Na8Ta2O9 (P-1); DFT (PBE); volume: 15 Å³/atom
VCoB5 (P-3m1); DFT (r2SCAN); formation energy: -0.2 eV/atom
V3O5F (Pmn21, No. 31); r2SCAN+U+rVV10; formation energy: -2.6 eV/atom
RhIrSi (Pnma, No. 62); DFT (PBE); net magnetic moment: 0.0 μB/atom
Rb2MnCr2Te5 (P3m1, No. 156); r2SCAN+rVV10; volume: 31 Å³/atom
V2Bi (I4/mmm), double counting: fixed, kelvin: 600; PBEsol+DMFT at 600 K with a fixed double counting, paramagnetic; paramagnet's gap by DMFT: 0.0 eV; mass enhancement by DMFT: 1.7; electronic heat capacity coefficient γ by DMFT, per formula unit: 8.0 mJ/(mol K²); paramagnet's largest lasting local moment along one axis by DMFT: 0.8 μB; largest instantaneous local moment along one axis by DMFT: 2.14 μB
ScNbO4 (I41/a); DFT (r2SCAN); formation energy: -3.3 eV/atom
K2PtH3 (Cmmm, No. 65); hybrid DFT (HSE06); computed band gap: 1.8 eV
Zn3In2S6 (P3m1, No. 156); hybrid DFT (HSE06); computed band gap: 0.7 eV; vs measured: optical gap 2.74 eV (extrapolated as for an indirect gap, at room temperature, by diffuse reflectance, on a powder)
Li4As2Se3 (P2/c, No. 13); hybrid DFT (HSE06); computed least direct gap: 2.40 eV
CmBO3 (P21/c, No. 14); r2SCAN+rVV10; volume: 11 Å³/atom
KMgI3 (R-3, No. 148); r2SCAN+rVV10; net magnetic moment: 0.0 μB/atom
GaI3 (I-42m); r2SCAN+D4; density: 4.22 g/cm³; energy above competing phases: 20 meV/atom; vs measured: GaI3 (phase not stated): density 4.5 g/cm³
Cs3Ba2Pa3O11 (P4/mmm, No. 123); DFT (r2SCAN); net magnetic moment: 0.0 μB/atom
Ti3Co2Ni4Sn3 (P-3m1); DFT (r2SCAN); density: 8.40 g/cm³; energy above competing phases: 62 meV/atom; cohesive energy: 4.71 eV/atom; states at Fermi level: 0.34 per eV per atom
VGa3 (C2/m, No. 12); DFT (r2SCAN); net magnetic moment: 0.0 μB/atom